First-principles data

Crystal & Symmetry & System & expt. & Theory & Result \\
\hline
ordered Hf0.5Zr0.5S2 & No. 164 & superlattice period 2 + 2 & - & HSE06+D3(BJ) & calculated band gap 1.67 eV \\
MgRuGa & Cmcm & - & - & PBEsol & incompressibility 77 GPa \\
NaBiS2 (sodium bismuth sulfide) & No. 166 & - & NaBiS2 (alloy, Fm-3m): band gap = 1.4 eV (nanostructure, optical absorption) & HSE06 & calculated lowest direct band-gap energy E_dir 2.251 eV \\
Li2MgPbSe4 & No. 82 & - & - & r2SCAN & hole eff. mass (directional harmonic avg.) 0.565 m0 \\
NbRuIrCo & No. 47 & (001)-plane biaxial strain: +1.6%, cell clamped out of plane & - & PBEsol & lowest q = 0 optical phonon frequency ν_opt (minus sign if imaginary) 134.7 cm^-1 \\
Sn3PbS3Se & No. 47 & - & - & WC & max. Γ phonon freq. (computed cell) 222.5 cm^-1 \\
rhombohedral perovskite lanthanum aluminate & - & -3% (0001) biaxial strain & unstrained LaAlO3 (R-3c): refractive index = 2 (at 1240 nm, spectroscopic ellipsometry); unstrained LaAlO3 (perovskite, R-3c): electronic permittivity = 4.51 (single crystal, FTIR reflectivity with factorized TO-LO fit) & SG4 & lowest q = 0 optical phonon frequency ν_opt (minus sign if imaginary) -97.21 cm^-1; orientationally averaged electronic relative permittivity ε_r,∞ 4.842; directionally averaged long-wavelength refractive index 2.200; signed birefringence (n_ε − n_ω) -0.004 \\
Sc4N2O3 & C2/m & - & - & DSH+SOC & calculated lowest direct band-gap energy E_dir 3.918 eV \\
V3Mo3Ge2Si & No. 189 & cell parameters taken from Ti3Mo3Ge2Si & - & PBEsol & electron-phonon resistivity at 300 K 154.7 μΩ cm \\
WMoSn & No. 139 & - & - & PBEsol & volume per atom 18.4 A^3/atom \\
BaCdGa & No. 194 & - & - & r2SCAN & crystallographic density D_x 5.752 g/cm^3; average nearest-neighbor distance 3.103 Å; a 4.951 Å; unit-cell edge length c 8.687 Å; ⟨d⟩ from the Ga site to its 3 NNs 2.859 Å \\
TiSiC2 & No. 186 & - & - & PBEsol & electron effective mass 0.36 m0 \\
chalcopyrite cadmium germanium arsenide & - & uniaxially strained by -1.5% along [110] & - & SCAN & volume per atom 25.1 A^3/atom \\
Ba4PbO5 & No. 79 & +3% (001) biaxial strain & - & r2SCAN & strain energy 14.26 meV per atom; mean in-plane stress (negative in compression) 3.477 GPa \\
Ga3Al2N2Sb3 & No. 119 & - & - & PET-MAD-S 1.6 (machine-learned potential) & volume per atom 20.1 A^3/atom \\
Sr6AlFeO2 & No. 225 & uniaxial [111] strain of -1.5%, laterally clamped & - & r2SCAN & net magnetic moment μ 0.12 μB/atom \\